First-principles data

Task: estimate the r2SCAN result for Pd6In5 in P3m1.
Answer: volume 18.1 Å³/atom

Task: estimate the HSE06 result for Cd4Te3Se in #121.
Answer: calculated band gap 1.42 eV

Task: estimate the PBE result for Sn2Pt5 in #123.
Answer: bulk modulus 172 GPa

Q: What does r2SCAN+rVV10 give for RuTiS2I2 in #44?
A: The calculated band gap is 0.48 eV.

Q: What does r2SCAN give for Cs2Au5 in P63/mmc?
A: The net magnetic moment is 0.00 μB/atom.

Q: What does r2SCAN give for Hf2SrRaO6 in #123?
A: The density is 8.79 g/cm³, the energy above competing phases is 21 meV/atom and the cohesive energy is 6.89 eV/atom.

Task: estimate the PBEsol+DMFT at 600 K, paramagnetic result for BaLaMn2O6 in P4/mmm.
Answer: largest instantaneous local moment along one axis by DMFT 3.59 μB, paramagnet's largest lasting local moment along one axis by DMFT 3.4 μB and paramagnet's gap by DMFT 0.0 eV

Task: estimate the r2SCAN result for Ga3Ni2Li3 in #224.
Answer: density 5.81 g/cm³, energy above competing phases 19 meV/atom, cohesive energy 3.17 eV/atom and states at Fermi level 0.34 per eV per atom

Q: What does r2SCAN+rVV10 give for FeCoCsTe3 in #40?
A: The net magnetic moment is 0.00 μB/atom.

Task: estimate the r2SCAN result for VCr2Mn2Se6 in #148.
Answer: net magnetic moment 1.18 μB/atom

Task: estimate the r2SCAN result for LiBO2 in #33.
Answer: largest longitudinal piezoelectric stress coefficient e 0.54 C/m², largest longitudinal piezoelectric strain coefficient d 2.1 pC/N, largest longitudinal piezoelectric voltage coefficient g 31.4 mV m/N, largest piezoelectric shear coefficient of any cut 4.0 pC/N, hydrostatic piezoelectric coefficient 0.1 pC/N and largest coupling k² of a plate's longitudinal thickness vibration 1.2 %

Task: estimate the r2SCAN result for Ru2WB in #63.
Answer: formation energy -0.20 eV/atom

Q: What does r2SCAN give for VGa in I41/amd?
A: The shear modulus is 64 GPa and the Young's modulus is 170 GPa.

Q: What does r2SCAN give for BaIn2 in P6/mmm?
A: The formation energy is -0.60 eV/atom.

In experiments on MnF3 (C2/c), the formation enthalpy is -261 kcal/mol (298.15 K).
Q: What does r2SCAN+U give for MnF3 in #62?
A: The formation energy is -2.77 eV/atom.

Q: What does r2SCAN+rVV10 give for MnK4O3I2 in #12?
A: The largest atomic moment is 2.40 μB, the magnetisation is 0.00 T and the lead of parallel spins over the best other order is -159 meV per magnetic atom.

Q: What does HSE06 give for Ba3AsAt3 in #214?
A: The calculated least direct gap is 2.23 eV.

Q: What does r2SCAN+rVV10 give for NaHPO3F in #9?
A: The net magnetic moment is 0.00 μB/atom.

Task: estimate the r2SCAN result for BeZnS2 in #8.
Answer: formation energy -1.08 eV/atom

Task: estimate the r2SCAN result for Y2RbSbO5 in #69.
Answer: formation energy -2.66 eV/atom

Q: What does r2SCAN give for Sn5GaNa in #5?
A: The density is 5.13 g/cm³ and the cohesive energy is 2.98 eV/atom.

Task: estimate the r2SCAN+U result for Cr2Mn2MgO8 in #44.
Answer: net magnetic moment 0.00 μB/atom

Q: What does r2SCAN give for Gd2CI in P63/mmc?
A: The shear modulus is 44.8 GPa and the Young's modulus is 110 GPa.

Task: estimate the learned potential, on a structure that it relaxed and DFT didn't result for Cu4Pt3Pd4(001) in #12.
Answer: adsorption energy of CO by a learned potential, on a structure that it relaxed and DFT didn't -1.56 eV

Q: What does r2SCAN+rVV10 give for Be2TiC2 in #164?
A: The bulk modulus is 235 GPa.

Task: estimate the r2SCAN result for GdCd4In in F-43m.
Answer: net magnetic moment 0.00 μB/atom

Q: What does PBEsol, harmonic give for ZrY2O5 in #11?
A: The lowest optical phonon at Γ (negative if imaginary) by PBEsol is 98 cm⁻¹, the highest phonon at Γ without the LO shift by PBEsol is 673 cm⁻¹, the lowest phonon among the waves that double the cell (negative if imaginary) by PBEsol is 58 cm⁻¹, the most imaginary phonon (negative, or 0 if there is none) by PBEsol is 0 cm⁻¹, the top of the phonon spectrum by PBEsol is 766 cm⁻¹ and the mean phonon frequency by PBEsol is 332 cm⁻¹.

Task: estimate the r2SCAN result for InAlS3 in R3c.
Answer: volume 19.5 Å³/atom

Measurements on Tl2O (R-3m) find a volume of 22.51 Å³/atom (diffraction).
Task: estimate the rev-vdW-DF2 result for Tl2O in P-4m2.
Answer: volume 25.8 Å³/atom

Task: estimate the r2SCAN result for ZnNiTi2C2 in #99.
Answer: shear modulus 113 GPa and Young's modulus 283 GPa

Q: What does r2SCAN, against HSE06's band edges give for a V_S center in PtSiS in #4?
A: The defect's donor level, below the conduction-band bottom is 0.85 eV and the defect's deepest level, from the nearer band edge is 0.68 eV.

Q: What does r2SCAN give for FeZnCu4Ge2S8 in #38?
A: The volume is 18.5 Å³/atom.